compound & symmetry & case & functional & remark & result & measured \\
\hline
Mg4Ge3Se5Te2 & R3m & -3% biaxial strain in the (0001) plane, other dimensions held & GGA-PBEsol & - & effective mass of electrons 0.23 m₀ & - \\
CdAg3 & P63/mmc & -0.75% biaxial strain in the (0001) plane & MVS & - & density of states N(E) averaged over approximately EF ± 0.2 eV 0.236 states/eV per atom & - \\
P2Se3 (diphosphorus triselenide) & P-3m1 & - & PBEsol+D3(BJ) & - & G_Hill 31.08 GPa; E_Hill 79.69 GPa; elastic tensor component C11 141.7 GPa; elastic tensor component C12 43.19 GPa; elastic tensor component C13 29.96 GPa; elastic tensor component C33 82.10 GPa & - \\
Mg4HfGeO8 & C2/m & - & GGA-PBEsol & - & enthalpy of formation -2.72 eV/atom & - \\
WAl2 & I4/mmm & - & r²SCAN & - & mean atomic volume 15.2 Å³ per atom & - \\
ZrNbNi12Sb2 & I4/mmm & - & r²SCAN & - & ρ_calc 9.395 g/cc; mean NN distance 2.574 Å; a-axis lattice constant 7.371 Å; c 7.365 Å; ⟨d⟩ from the Ni site to its 12 NNs 2.606 Å & - \\
CdIrNiGa & F-43m & - & vdW-DF-C09 & - & enthalpy of formation -0.09 eV/atom & - \\
Pt4Cu3 & I4/mmm & - & GGA-PBEsol & - & density of states N(E) averaged over approximately EF ± 0.2 eV 1.047 states/eV per atom; G_Hill 75.56 GPa; E_Hill 204.6 GPa; elastic tensor component C11 371.3 GPa; elastic tensor component C12 154.4 GPa; elastic tensor component C13 202.7 GPa & - \\
BeZn3Te4 & I-42m & - & GGA-PBEsol & - & compression modulus 53 GPa & - \\
ordered Hf0.5Zr0.5TiVRu & P-4m2 & with the lattice vectors of HfZrTi2Mn2Ru2 & SevenNet-l3i5 (machine-learned potential) & - & compression modulus 193 GPa & - \\
La5As4Bi & I4/mmm & uniaxial strain ∥ [110]: -2% & AM05 & - & density of states N(E) averaged over approximately EF ± 0.2 eV 0.104 states/eV per atom & - \\
Al3B3N4Sb2 & P3m1 & - & LAK & doubtful: the average over energy may be far from the value at the Fermi level itself, and can even change the other way & density of states N(E) averaged over approximately EF ± 0.4 eV 0.121 states/eV per atom & - \\
InCuBi2O2S2 & P-4m2 & - & r2SCAN+D3(BJ) & - & enthalpy of formation -0.63 eV/atom & - \\
YGe3 & Cmcm & biaxially strained by -1% in the (100) plane & HSE & - & density of states N(E) averaged over approximately EF ± 0.2 eV 0.309 states/eV per atom; total energy per atom referenced to zero strain 1.823 meV atom⁻¹; average in-plane stress (σxx + σyy)/2 (tensile > 0) -1.555 GPa & - \\
YNi & P63/mmc & - & r²SCAN & - & density of states N(E) averaged over approximately EF ± 0.2 eV 0.537 states/eV per atom & - \\
ordered VMoSe0.5Te3.5 & P3m1 & - & rev-vdW-DF2 & - & mean atomic volume 24.6 Å³ per atom & - \\
ordered Mg3Sn0.5Si0.5O & P4/mmm & - & HSE & doubtful: it includes the strain energy of another functional's geometry & enthalpy of formation -1.07 eV/atom & - \\
cubic perovskite calcium metastannate & - & - & HSE & - & mean atomic volume 12.9 Å³ per atom & volume = 10.97 Å³/atom (diffraction) \\
Ba2TiSnO6 & P4/mmm & - & PBEsol+U & doubtful & hole effective mass (harmonic mean over directions) 1.093 m₀ & - \\
Li2SiSe3 & Cc & - & HSE & doubtful: it includes the strain energy of another functional's geometry & enthalpy of formation -0.99 eV/atom & - \\
ordered Mg0.5Cd0.5S & P3m1 & - & HSEsol & - & theoretical Eg^dir 2.966 eV; hole effective mass (harmonic mean over directions) 0.552 m₀ & - \\
ordered Mg0.5Hg0.25Zn0.25S & Cm & biaxially strained by +1.5% in the (010) plane & HSE & - & mean atomic volume 23.1 Å³ per atom & - \\
BaNi2O3 & Cmmm & - & PET-OMat-S (machine-learned potential) & doubtful: it relaxed to a cell whose proportions differ from the given one's by over 8%; without LO-TO splitting & maximum zone-center phonon frequency (no LO-TO splitting) 572 cm^-1 & - \\
Sc5SiSeS3 & Cm & biaxially strained by -3.6% in the (010) plane & HSE & - & density of states N(E) averaged over approximately EF ± 0.2 eV 0.317 states/eV per atom; total energy per atom referenced to zero strain 41.21 meV atom⁻¹; average in-plane stress (σxx + σyy)/2 (tensile > 0) -10.93 GPa & - \\